Simulation summary

With r²SCANh, we obtain for cesium palladium hydride (Cs$_{2}$PdH$_{6}$) (space group Fm-3m, no. 225) a volume of 20 Å³/atom.
Calculations on Li$_{2}$B$_{2}$Se$_{5}$ (space group Cmcm, no. 63) with HSE06+D3 yield a volume of 21 Å³/atom. As measured, Li2B2Se5 (C2/c) has a volume of 18.25 Å³/atom (diffraction).
With r²SCAN, we obtain for PuNi3-type YIr$_{3}$ a volume of 18 Å³/atom.
With r²SCAN, we obtain for nickel zinc silicide (Ni$_{2}$Zn$_{3}$Si) (space group Fd-3m, no. 227) a volume of 12 Å³/atom.
With r²SCAN+rVV10, we obtain for Ba2SrSeO6 (space group Fm-3m) a volume of 15 Å³/atom.
With r²SCAN, we obtain for barium hafnium oxide (Ba$_{4}$Hf$_{3}$O$_{10}$) (space group I4/mmm, no. 139) a volume of 15 Å³/atom.
Calculations on strontium copper oxide (SrCu$_{2}$O$_{3}$) (space group Cmmm, no. 65) with r²SCAN+U yield a volume of 13 Å³/atom.
With r²SCAN+rVV10, we obtain for Pu2C3-type La$_{2}$C$_{3}$ (no spin) a volume of 17 Å³/atom. When La2C3 (I-43d) is measured, the volume is 17.14 Å³/atom (diffraction).
Calculations on intermetallic Co$_{3}$Ru (space group P-6m2, no. 187) with r²SCAN yield a volume of 12 Å³/atom.
Calculations on L12 FePt$_{3}$ (space group Pm-3m, no. 221) with r²SCAN yield a volume of 15 Å³/atom. In experiments on it, the volume is 14.42 Å³/atom (diffraction).
With r²SCAN, we obtain for CaNi4As3 (space group Pnma) a volume of 15 Å³/atom.
Calculations on CuHg2AlS4 (space group I-42m) with r²SCAN yield a volume of 22 Å³/atom.